First-principles data

Zn2Mg3O5 in C2/m by HSE06 → electron effective mass m* 0.31 mₑ
CdScRbBr6 in P312 by r2SCAN (remark: doubtful) → electron effective mass m* 1.44 mₑ
Al2NP in Pmc21, -3% uniaxial strain along [010] by HSE06 → theoretical E_gap 1.63 eV
GaAgSe2O8 in C2/m, -3% biaxial strain in the (001) plane by PBEsol (remark: without LO-TO splitting) → highest Γ-point phonon frequency 924 cm⁻¹
BiNa2H in I4mm by MS2 → formation energy from the elements -0.15 eV/atom
GaInN2 in P-4m2, at 20 GPa by r2SCAN → relative volume change -9.348 %
ZnO in P63mc, -1% biaxial strain in the (11-20) plane by HSE06 (remark: without LO-TO splitting) → highest Γ-point phonon frequency 584 cm⁻¹
BaCd5 in P6/mmm by PET-OMat-S (machine-learned potential) (remark: without LO-TO splitting) → highest Γ-point phonon frequency 131 cm⁻¹
Zn2NiCo3Sc6 in I4mm by PET-OMat-S (machine-learned potential) → mean atomic volume 16.5 Å3/atom
SnMoO4 in P213, +3% biaxial strain in the (001) plane by PBEsol → mean atomic volume 16.8 Å3/atom
MoPt2 in Immm, -3% uniaxial strain along [010] by r²SCAN+SOC → mean atomic volume 15.0 Å3/atom [measured: unstrained MoPt2 (Immm): volume 15.06 Å³/atom (diffraction)]
Zn2Be2MgSe5 in R3m, on the lattice of MgBe2Zn2S5 by DD-r²SCANH → theoretical lowest direct bandgap 4.409 eV
CdZnAg2 in I-4m2, on the lattice of Ag2ZnIn by PBEsol → resistivity–mean free path product in the basal plane 8.451 10⁻¹⁶ Ω m²
PbCd4S4Se in R3m by PET-OMat-S (machine-learned potential) (remark: without LO-TO splitting) → highest Γ-point phonon frequency 281 cm⁻¹
Ga2MgO4 in Cmcm, on the lattice of MgAl2O4 by r2SCAN (remark: without LO-TO splitting) → highest Γ-point phonon frequency 809 cm⁻¹ [measured: unstrained Ga2MgO4 (alloy, Fd-3m): highest zone-centre phonon 752.2 cm⁻¹ (Raman)]
SrHOI in P63mc by PBEsol → hole conductivity effective mass (directional harmonic mean) 0.797 mₑ, arithmetic mean of the Voigt and Reuss shear moduli 13.51 GPa, E_VRH 35.78 GPa, elastic tensor component C11 60.74 GPa, elastic tensor component C12 27.36 GPa